| Crystal | Symmetry | System | Theory | Remark | Result | experiment |
|---|---|---|---|---|---|---|
| Ti<sub>2</sub>MgSrO<sub>6</sub> | No. 99 | - | DFT-r2SCAN | doubtful | harmonic average of the effective mass of holes over crystal directions 1.570 m₀ | - |
| AlTlMg<sub>2</sub>Cl<sub>8</sub> | No. 65 | - | PBE+D4 | doubtful | harmonic average of the effective mass of holes over crystal directions 0.836 m₀ | - |
| GaSi<sub>2</sub>VO<sub>8</sub> | No. 119 | - | DFT (LDA) | - | harmonic average of the effective mass of holes over crystal directions 1.676 m₀ | - |
| Ti<sub>3</sub>SrBa<sub>2</sub>O<sub>9</sub> | No. 156 | - | WC | - | harmonic average of the effective mass of holes over crystal directions 1.391 m₀ | - |
| AlGa<sub>3</sub>In<sub>2</sub>N<sub>6</sub> | No. 8 | under biaxial strain of -1.5% in the (001) plane | DFT (LDA) | - | harmonic average of the effective mass of holes over crystal directions 0.366 m₀ | - |
| YScN<sub>2</sub> | No. 156 | - | DFT-PBE | - | harmonic average of the effective mass of holes over crystal directions 0.447 m₀ | - |
| TiCl<sub>4</sub> | No. 13 | using the HfCl<sub>4</sub> cell parameters | vdW-DF-cx | - | harmonic average of the effective mass of holes over crystal directions 3.045 m₀ | - |
| HfCs<sub>2</sub>Br<sub>3</sub>I<sub>3</sub> | No. 160 | - | DFT-r2SCAN | - | harmonic average of the effective mass of holes over crystal directions 0.820 m₀ | - |
| β-InSe | P63/mmc | -4.5% biaxial strain in the (0001) plane | PBE+D3(BJ) | - | harmonic average of the effective mass of holes over crystal directions 0.408 m₀; energy difference ΔE with respect to the unstrained lattice 31.61 meV/atom; half-trace of the in-plane stress tensor (compression negative) -4.083 GPa | unstrained InSe (3-layer polytype, R3m): hole mass 0.73 m_e (in the basal plane, photoluminescence of acceptor levels) |
| CdZnSeTe | No. 25 | +1% uniaxial deformation along [010] | GLLB-SC | - | harmonic average of the effective mass of holes over crystal directions 0.227 m₀ | - |
| Cs<sub>6</sub>OCl<sub>4</sub> | No. 167 | +1% uniaxial deformation along [0001] | DFT-PBEsol | doubtful | harmonic average of the effective mass of holes over crystal directions 5.322 m₀ | - |
| GaInSSe | No. 156 | under biaxial strain of +3% in the (0001) plane | GLLB-SC | - | harmonic average of the effective mass of holes over crystal directions 0.229 m₀ | - |
| SnTiBa<sub>2</sub>O<sub>6</sub> | No. 123 | at a pressure of 4 GPa | PBE+U | doubtful | harmonic average of the effective mass of holes over crystal directions 1.070 m₀ | - |
| TiHfPb<sub>2</sub>O<sub>6</sub> | No. 38 | - | DFT-PBE | - | harmonic average of the effective mass of holes over crystal directions 0.578 m₀ | - |
| AlIn<sub>3</sub>O<sub>6</sub> | No. 146 | - | DFT-PBEsol | doubtful | harmonic average of the effective mass of holes over crystal directions 2.478 m₀ | - |
| NaOH | No. 57 | under biaxial strain of -0.75% in the (010) plane | DFT (LDA) | doubtful: it relaxed to a cell whose proportions differ from the given one's by over 8% | harmonic average of the effective mass of holes over crystal directions 1.331 m₀; half-trace of the in-plane stress tensor (compression negative) -0.714 GPa | - |
| YGe<sub>2</sub>NbO<sub>8</sub> | No. 82 | +1% uniaxial deformation along [100] | DFT-PBEsol | doubtful | harmonic average of the effective mass of holes over crystal directions 1.449 m₀ | - |
| HfSSe | - | sheet | MS2 | - | harmonic average of the effective mass of holes over crystal directions 0.220 m₀ | - |
| Al<sub>6</sub>Mg<sub>4</sub>O<sub>12</sub>S | No. 217 | - | AM05 | doubtful | harmonic average of the effective mass of holes over crystal directions 3.106 m₀ | - |
| Ga<sub>2</sub>InP<sub>3</sub> | No. 146 | using the InGa<sub>2</sub>As<sub>3</sub> cell parameters | DFT-PBEsol | - | harmonic average of the effective mass of holes over crystal directions 0.096 m₀ | - |
| 1T-HfS<sub>2</sub> | - | +2% uniaxial deformation along [1-100] | LDA (VWN) | - | harmonic average of the effective mass of holes over crystal directions 0.626 m₀ | - |
| Cd<sub>5</sub>MgS<sub>3</sub>Se<sub>3</sub> | No. 6 | - | DFT-PBEsol | - | harmonic average of the effective mass of holes over crystal directions 0.267 m₀ | - |
| SnZnO<sub>3</sub> | No. 12 | +2% uniaxial deformation along [010] | LAK | doubtful | harmonic average of the effective mass of holes over crystal directions 2.857 m₀ | - |
| Sb2Se3 | - | sheet, +2% uniaxial strain along a shortest lattice vector | DFT-PBEsol | doubtful | harmonic average of the effective mass of holes over crystal directions 0.868 m₀ | - |